Calculated properties

crystal & space group & system & method & remark & result & expt. \\
\hline
tetragonal zirconium germanate (ZrGeO$_{4}$) & No. 141 & - & GGA-PBEsol & - & harmonic average of the effective mass of holes over crystal directions 2.196 m0; isotropic shear modulus μ (Hill approximation) 84.38 GPa; Young's modulus E in the Hill approximation 222.6 GPa; stiffness matrix element C11 354.6 GPa; stiffness matrix element C12 79.59 GPa & - \\
tetragonal CFN & No. 107 & - & N12 & doubtful: it includes the strain energy of another functional's geometry & ΔE$_{f}$ -0.08 eV per atom & - \\
orthorhombic CaO$_{3}$Zn$_{2}$ & No. 71 & at a pressure of 15 GPa & mBJ & - & computed lowest direct bandgap 4.138 eV & - \\
tetragonal calcium titanate perovskite & - & -0.75% axial strain in the [110] direction & SOGGA11 & doubtful & harmonic average of the effective mass of holes over crystal directions 1.961 m0 & - \\
trigonal S$_{7}$TeW$_{3}$Zr & No. 156 & at a pressure of 4 GPa & rev-vdW-DF2 & - & volume per atom 18.5 Å³/atom & - \\
trigonal CrLiTe$_{2}$ & No. 164 & - & PBEsol+DMFT & - & largest persistent d-electron local moment in the paramagnet 3.315 μB; maximum instantaneous local moment of a d shell 3.523 μB & - \\
AgCNS & C2/c & -1.5% uniaxial strain along [100] & HSE06 & - & computed band gap 3.53 eV & AgCNS (C2/c): band gap = 3.4 eV (powder, nanostructure, diffuse reflectance) \\
cubic Laves phase Ni$_{2}$Pu & - & - & optPBE-vdW & doubtful: the cell is unstable against strain in DFT & isotropic shear modulus μ (Hill approximation) 47.72 GPa; Young's modulus E in the Hill approximation 126.9 GPa; stiffness matrix element C11 178.3 GPa; stiffness matrix element C12 96.74 GPa; stiffness matrix element C44 53.02 GPa; ν$_{H}$ 0.329 & - \\
Zn3Cd5Se4Te4 & Cm & - & Stillinger-Weber (force field) & - & volume per atom 28.6 Å³/atom & - \\
orthorhombic Co$_{7}$Fe & No. 47 & - & GGA-PBEsol & - & density of states N(E) averaged over approximately E$_{F}$ ± 0.2 eV 1.045 states/eV per atom; spin polarization near E$_{F}$ -67.24 %; largest atomic spin magnetic moment 2.451 μB & - \\
tetragonal Al$_{2}$As$_{2}$Ga$_{3}$Sb$_{3}$ & No. 119 & - & GGA-PBEsol & - & K$_{0}$ 58 GPa & - \\
Bi2AlSbTe6 & #6 & - & LDA & - & volume per atom 30.9 Å³/atom & - \\